Relaxed structures from a DFT study of Si (Fd-3m) with Mn on 1.56% of the Si sites (7.7×10²⁰ cm⁻³); periodic array of neutral dopants, at the undoped r2SCAN lattice

They can include metastable forms, forms that only their symmetry keeps from distorting, and reference structures, such as a clean host or a free molecule. Many lattices were held, and may come from another functional.

A doped cell (1 Mn and 63 Si atoms), relaxed in r2SCAN on the undoped crystal's lattice:
64
Lattice="10.8887 0 0 0 10.8887 0 0 0 10.8887" pbc="T T T"
Si 0.688 0.678 0.673
Si 6.118 0.683 0.673
Si 3.405 3.395 0.673
Si 8.848 3.402 0.68
Si 0.681 6.124 0.68
Si 6.125 6.126 0.68
Si 8.846 8.847 0.68
Si 3.4 8.854 0.673
Si 4.765 2.042 2.042
Si 10.211 2.041 2.039
Si 2.042 4.761 2.039
Si 7.486 4.764 2.042
Si 4.764 7.489 2.039
Si 10.208 7.486 2.042
Si 2.041 10.207 2.042
Si 7.483 10.208 2.039
Si 3.403 0.681 3.403
Si 8.847 0.681 3.403
Si 0.681 3.402 3.402
Si 6.125 3.402 3.404
Si 3.403 6.125 3.403
Si 8.847 6.125 3.403
Si 0.681 8.847 3.404
Si 6.125 8.847 3.402
Si 2.041 2.042 4.764
Si 7.483 2.041 4.767
Si 4.764 4.761 4.767
Si 10.208 4.764 4.764
Si 2.042 7.489 4.767
Si 7.486 7.486 4.764
Si 4.765 10.207 4.764
Si 10.211 10.208 4.767
Si 0.688 0.683 6.132
Si 6.118 0.678 6.132
Si 3.4 3.395 6.132
Si 8.846 3.402 6.125
Si 0.681 6.126 6.125
Si 6.125 6.124 6.125
Si 8.848 8.847 6.125
Si 3.405 8.854 6.132
Si 4.725 2.003 7.525
Si 10.208 2.042 7.485
Si 2.041 4.764 7.485
Si 7.483 4.761 7.486
Si 4.765 7.486 7.485
Si 10.211 7.489 7.486
Si 2.081 10.247 7.525
Si 7.486 10.207 7.485
Mn 3.403 0.681 8.847
Si 8.847 0.681 8.847
Si 0.688 3.395 8.845
Si 6.118 3.395 8.85
Si 3.403 6.125 8.847
Si 8.847 6.125 8.847
Si 0.688 8.854 8.85
Si 6.118 8.854 8.845
Si 2.081 2.003 10.169
Si 7.486 2.042 10.209
Si 4.765 4.764 10.209
Si 10.211 4.761 10.208
Si 2.041 7.486 10.209
Si 7.483 7.489 10.208
Si 4.725 10.247 10.169
Si 10.208 10.207 10.209

A doped cell (1 Mn and 63 Si atoms, net moment 3 μB), relaxed in r2SCAN on the undoped crystal's lattice:
64
Lattice="10.8887 0 0 0 10.8887 0 0 0 10.8887" pbc="T T T"
Si 0.681 0.681 0.68
Si 6.133 0.685 0.687
Si 3.405 3.407 0.682
Si 8.849 3.403 0.679
Si 0.683 6.127 0.678
Si 6.125 6.128 0.679
Si 3.403 8.846 0.684
Si 8.848 8.851 0.678
Si 4.764 2.042 2.042
Si 10.208 2.043 2.043
Si 2.042 4.769 2.043
Si 7.487 4.765 2.04
Si 4.765 7.485 2.045
Si 10.209 7.488 2.041
Si 2.044 10.211 2.04
Si 7.493 10.21 2.046
Si 3.403 0.682 3.403
Si 8.849 0.683 3.4
Si 0.682 3.404 3.401
Si 6.124 3.404 3.403
Si 3.404 6.127 3.399
Si 8.848 6.126 3.403
Si 0.683 8.851 3.403
Si 6.125 8.852 3.402
Si 2.044 2.044 4.763
Si 7.492 2.045 4.757
Si 4.766 4.774 4.757
Si 10.21 4.765 4.764
Si 2.043 7.483 4.757
Si 7.487 7.489 4.764
Si 4.763 10.212 4.764
Si 10.204 10.211 4.757
Si 0.674 0.687 6.116
Si 6.132 0.683 6.118
Si 3.403 3.414 6.116
Si 8.846 3.405 6.125
Si 0.683 6.129 6.125
Si 6.124 6.129 6.126
Si 3.404 8.845 6.119
Si 8.849 8.851 6.125
Si 4.801 2.085 7.448
Si 2.003 10.177 7.446
Si 10.208 2.044 7.486
Si 2.044 4.766 7.485
Si 7.493 4.774 7.484
Si 4.763 7.489 7.487
Si 10.205 7.485 7.485
Si 7.487 10.212 7.486
Mn 3.418 0.672 8.829
Si 8.847 0.683 8.846
Si 0.679 3.408 8.844
Si 6.133 3.414 8.848
Si 3.404 6.126 8.847
Si 8.85 6.127 8.846
Si 0.677 8.845 8.848
Si 6.131 8.845 8.846
Si 7.487 2.044 10.206
Si 2.02 2.069 10.229
Si 4.764 4.766 10.207
Si 10.206 4.769 10.207
Si 2.045 7.489 10.206
Si 7.493 7.483 10.208
Si 4.801 10.179 10.244
Si 10.209 10.212 10.206
